{"formula": "KBrCl₂", "sg": "No. 194", "case": "cell parameters taken from RbBrCl₂", "xc": "r2SCAN", "min. optical phonon freq. at Γ (imag. as negative) [cm^-1]": 11.26, "mean high-frequency relative permittivity": 2.329, "n∞ (orientational average)": 1.526, "double refraction (ne − no)": 0.497}
{"formula": "BeZnSnSiAs₄", "sg": "No. 82", "xc": "r2SCAN+D3(BJ)", "electron effective mass [m₀]": 0.29}
{"formula": "Heusler MnCo₂Ge", "case": "+0.8% [111] uniaxial strain", "xc": "r2SCAN", "average volume per atom [Å³ per atom]": 11.5}
{"formula": "CuZnInSe₃", "sg": "No. 8", "xc": "HSE06", "electron effective mass [m₀]": 0.10}
{"formula": "Mg₂BeZnSe₄", "sg": "No. 121", "xc": "mBEEF", "heat of formation [eV/atom]": -1.08}
{"formula": "YbHgSn", "sg": "No. 186", "case": "-1% (0001) biaxial strain", "xc": "HSE06", "calculated energy gap [eV]": 0.00}
{"formula": "LaRu₂GeP", "sg": "No. 107", "xc": "r2SCAN", "D_calc [g/cc]": 8.235, "nearest-neighbor distance averaged over all atoms [angstrom]": 2.531, "lattice parameter a [angstrom]": 4.178, "c-axis lattice parameter [angstrom]": 10.27, "⟨dNN⟩ (La site, 22-fold coordination) [angstrom]": 3.493}
{"formula": "θ-Al2O3", "sg": "C2/m", "case": "at 4.5 GPa", "xc": "PBEsol", "calculated direct gap Eg,dir [eV]": 5.042, "measured": "Al2O3 (α, R-3c) at ambient pressure: band gap 8.8 eV (direct)"}
{"formula": "Sr₂PtZn", "sg": "No. 160", "xc": "r2SCAN", "heat of formation [eV/atom]": -0.65}
{"formula": "Si₃N", "sg": "No. 182", "xc": "LDA", "density of states within about 0.2 eV of the Fermi energy [states/eV per atom]": 0.426}
{"formula": "Al4SbAs3", "sg": "P21", "xc": "PET-OMAD-S+D3(BJ) (machine-learned potential)", "average volume per atom [Å³ per atom]": 21.4}
{"formula": "Ti₄AuCu", "sg": "No. 123", "xc": "OFR2", "remark": "doubtful: it includes the strain energy of another functional's geometry", "heat of formation [eV/atom]": -0.24}
{"formula": "vanadium (V)", "sg": "No. 229", "case": "starting from the R3̄m structure", "xc": "PBEsol", "average volume per atom [Å³ per atom]": 13.0, "measured": "volume 13.89 Å³/atom (diffraction)"}
{"formula": "CsClF6", "sg": "R-3", "case": "+1.6% biaxial strain in the (0001) plane", "xc": "optB88-vdW", "average volume per atom [Å³ per atom]": 17.1}
{"formula": "Cs₂Cd₂SnTe₄", "sg": "No. 12", "case": "-3% strain along the [100] axis, no transverse cell relaxation", "xc": "PBEsol", "min. optical phonon freq. at Γ (imag. as negative) [cm^-1]": 36.40, "mean high-frequency relative permittivity": 8.473, "n∞ (orientational average)": 2.911}
{"formula": "ScAl₃N₄", "sg": "No. 38", "case": "pressure: 2 GPa", "xc": "LAK", "average volume per atom [Å³ per atom]": 11.5}
{"formula": "AlB₃As₄", "sg": "No. 160", "xc": "AM05", "average volume per atom [Å³ per atom]": 15.7}
{"formula": "C16 Zr₂Ni", "xc": "PET-OMat-S (machine-learned potential)", "average volume per atom [Å³ per atom]": 18.5, "measured": "volume 18.32 Å³/atom (diffraction)"}
{"formula": "In₂Ga₂PSb₃", "sg": "No. 156", "case": "+0.8% [0001] uniaxial strain", "xc": "r2SCAN", "E(ε) − E(0) [meV per atom]": 0.611, "σ_uniaxial (tensile > 0) [GPa]": 0.821}
{"formula": "LaPtSn", "sg": "P-6m2", "case": "-2.4% biaxial strain in the (11-20) plane", "xc": "PBEsol", "density of states within about 0.2 eV of the Fermi energy [states/eV per atom]": 0.476, "Fermi-surface average of vF [10⁵ m/s]": 4.422, "mean in-plane normal stress in the tension-positive convention [GPa]": -2.738}
{"formula": "AlRhF₆", "sg": "No. 148", "xc": "r2SCAN", "speed of sound (shear waves, polycrystal) [km s⁻¹]": 3.341, "Debye temperature ΘD from the average sound velocity [K]": 490.3}
{"formula": "MnRe₃Ga₄Si₄", "sg": "No. 107", "case": "+1.5% [110] uniaxial strain", "xc": "PET-MAD-S 1.6 (machine-learned potential)", "min. optical phonon freq. at Γ (imag. as negative) [cm^-1]": 100.2}
{"formula": "CdGaAsSe", "sg": "No. 160", "xc": "PBEsol", "remark": "without LO-TO splitting", "highest phonon wavenumber at q = 0 (without LO–TO splitting) [cm^-1]": 245}
{"formula": "NbIr", "sg": "P4/mmm", "case": "-1% uniaxial strain along [100]", "xc": "PBEsol", "min. optical phonon freq. at Γ (imag. as negative) [cm^-1]": 153.2}